First-principles data

Experiment gives AlAs (F-43m) a volume of 22.67 Å³/atom (diffraction). At the CHGNet 0.3.0 (machine-learned potential) level, B1 aluminum arsenide shows an average volume per atom of 18.5 Å3/atom.
At the GFN1-xTB (tight binding) level, GaAl2P3 in C222, No. 21 (-2% equibiaxial strain in (010)) shows an average volume per atom of 21.3 Å3/atom.